{"formula": "ordered NbW₀.₇₅Mo₀.₂₅", "sg": "No. 6", "xc": "r²SCAN", "density of states N(E) averaged over approximately E_F ± 0.2 eV [states/eV per atom]": 0.634}
{"formula": "3R-tungsten disulfide", "case": "+2% biaxial strain in the (10-10) plane, other dimensions held", "xc": "optB88-vdW", "remark": "without LO-TO splitting", "top zone-centre optical mode [1/cm]": 418, "expt.": "WS2 (P63/mmc): highest zone-centre phonon 438 cm⁻¹ (at 300 K, by infrared reflectance, on a pressed pellet)"}
{"formula": "TaTiGe₂Si₂", "sg": "No. 22", "xc": "PBE", "compression modulus [GPa]": 144}
{"formula": "cubic perovskite rubidium zinc fluoride", "xc": "PBEsol", "volume per atom [Å^3/atom]": 13.8, "expt.": "RbZnF3 (P63/mmc): volume 14.50 Å³/atom (diffraction)"}
{"formula": "TiTaC2", "sg": "P2/m", "xc": "MACE-MPA-0 (machine-learned potential)", "heat of formation [eV per atom]": -0.83}
{"formula": "WReS₃Se", "case": "two-dimensional structure, -3% uniaxial strain in its plane, at right angles to a shortest lattice vector", "xc": "rev-vdW-DF2", "computed E_g [eV]": 0.00}
{"formula": "rutile GeO2", "sg": "P42/mnm", "case": "+3% biaxial strain in the (001) plane, other dimensions held", "xc": "PBE", "mean NN distance [Å]": 1.910, "shortest center-to-vertex distance in the Ge coordination polyhedron [Å]": 1.910, "maximum first-shell Ge–neighbour separation r_max [Å]": 2.029}
{"formula": "2H-tungsten diselenide", "xc": "r2SCAN+D3(BJ)-ATM", "lowest optical phonon frequency at Γ (imaginary shown as negative) [1/cm]": 20.38}
{"formula": "Co3Ga2Sn2", "sg": "Cm", "xc": "LDA", "magnetic moment per atom [μ_B/atom]": 0.22}
{"formula": "B2 ruthenium aluminide", "sg": "No. 221", "xc": "PBEsol", "remark": "doubtful", "average electron speed at the Fermi level [10⁵ m/s]": 5.657}
{"formula": "TiGe₂O₆", "sg": "No. 5", "case": "+1.5% uniaxial strain along [001]", "xc": "PBEsol", "volume per atom [Å^3/atom]": 15.4}
{"formula": "Mg₄CuBi₂Sb₃", "sg": "No. 6", "xc": "PET-OMAD-S (machine-learned potential)", "remark": "without LO-TO splitting", "top zone-centre optical mode [1/cm]": 272}
{"formula": "GaVCGe", "sg": "No. 156", "xc": "PBEsol", "remark": "doubtful", "volume per atom [Å^3/atom]": 15.5}
{"formula": "monoclinic cadmium orthotellurate", "case": "+2% biaxial strain in the (001) plane", "xc": "HSE06@PBE", "computed smallest valence-to-conduction band gap at the same k-point [eV]": 1.992}
{"formula": "α-GeTe", "sg": "R3m", "xc": "PBE", "C33 [GPa]": 36.13, "C44 [GPa]": 26.11, "Voigt-Reuss-Hill Poisson ratio ν_VRH": 0.208, "polycrystalline longitudinal sound velocity [km s⁻¹]": 3.333, "aggregate shear-wave velocity V_S [km s⁻¹]": 2.024, "Debye temperature (elastic) [K]": 218.2, "expt.": "Poisson's ratio 0.27 (resonant ultrasound spectroscopy at room temperature), longitudinal speed of sound 3.3 km/s (polycrystal, resonant ultrasound spectroscopy), transverse speed of sound 1.74 km/s (polycrystal, 300 K, resonant ultrasound), Debye temperature 166 K (calorimetric, low-temperature limit)"}
{"formula": "Cd₂Zn₂S₃Se", "sg": "No. 156", "case": "+2.4% uniaxial strain along [1-100]", "xc": "HSE06@PBE", "computed smallest valence-to-conduction band gap at the same k-point [eV]": 1.587}
{"formula": "Mg₂Cu₅", "sg": "No. 139", "case": "+1.5% biaxial strain in the (001) plane", "xc": "PBE", "density of states N(E) averaged over approximately E_F ± 0.2 eV [states/eV per atom]": 0.334, "mean biaxial stress (tension positive) [GPa]": 1.143}
{"formula": "Al3InN4", "sg": "P-43m", "case": "on the lattice of InGa3N4", "xc": "PET-OMat-S (machine-learned potential)", "lowest optical phonon frequency at Γ (imaginary shown as negative) [1/cm]": 195.2}
{"formula": "SnGeSi₂O₈", "sg": "No. 6", "xc": "MACE-MPA-0 (machine-learned potential)", "shear modulus (VRH average) [GPa]": 140.2, "aggregate Young's modulus Y (VRH) [GPa]": 349.2, "Voigt-Reuss-Hill Poisson ratio ν_VRH": 0.245, "polycrystalline longitudinal sound velocity [km s⁻¹]": 8.735, "aggregate shear-wave velocity V_S [km s⁻¹]": 5.076, "Debye temperature (elastic) [K]": 790.4}
{"formula": "wurtzite AlN", "sg": "P63mc", "case": "-0.75% biaxial strain in the (0001) plane", "xc": "MEAM (force field)", "volume per atom [Å^3/atom]": 10.4, "expt.": "unstrained AlN (P63mc): volume 10.43 Å³/atom (diffraction)"}
{"formula": "Nb₄VN₅", "sg": "No. 139", "xc": "MACE-MPA-0 (machine-learned potential)", "lowest optical phonon frequency at Γ (imaginary shown as negative) [1/cm]": -77.87}
{"formula": "PdPtBiI", "sg": "No. 156", "xc": "SevenNet-0 (machine-learned potential)", "heat of formation [eV per atom]": -0.13}
{"formula": "molybdenum diselenide", "case": "two-dimensional structure, +0.75% biaxial strain in its plane", "xc": "LDA", "hole eff. mass (directional harmonic avg.) [mₑ]": 0.597}
{"formula": "TaNbCo₃Cu₃", "sg": "No. 187", "case": "+2.4% biaxial strain in the (11-20) plane", "xc": "r²SCAN", "volume per atom [Å^3/atom]": 12.7}
{"formula": "ZnAl₂CGe", "sg": "No. 156", "case": "at 16 GPa", "xc": "PBE", "volume per atom [Å^3/atom]": 13.6}
{"formula": "Fe5CoNi4", "sg": "P2/m", "case": "+1% biaxial strain in the (001) plane", "xc": "PET-OMat-S (machine-learned potential)", "volume per atom [Å^3/atom]": 11.4}
{"formula": "IGZO", "sg": "No. 160", "case": "-3% uniaxial strain along [0001]", "xc": "r²SCAN", "volume per atom [Å^3/atom]": 11.5}
{"formula": "ordered W₀.₂₅Mo₀.₇₅O₃", "case": "two-dimensional structure, +2% biaxial strain in its plane", "xc": "LDA", "remark": "doubtful", "electron affinity χ [eV]": 7.20}
{"formula": "Cd₂ZnN₂", "sg": "No. 139", "case": "-1.5% uniaxial strain along [110]", "xc": "PBEsol", "mean transverse normal strain [%]": 0.605}
{"formula": "MoTi₂Se₆", "sg": "No. 12", "case": "on the lattice of MoSn2Se6", "xc": "rVV10", "mean NN distance [Å]": 2.632, "average Ti-site bond length (6 nearest neighbors) [Å]": 2.657}
{"formula": "silica", "sg": "No. 15", "xc": "r²SCAN", "m_e* [mₑ]": 0.54, "expt.": "SiO2 (amorphous): electron mass 0.5 m_e (film, tunnelling effective mass, thermally grown thin oxide, Fowler-Nordheim tunnelling)"}
{"formula": "Ga3AlP4", "sg": "R3m", "case": "+6.75% shear strain between [1-100] and [11-20]", "xc": "PBEsol", "mean NN distance [Å]": 2.334, "shortest center-to-vertex distance in the P coordination polyhedron [Å]": 2.331, "maximum first-shell P–neighbour separation r_max [Å]": 2.387}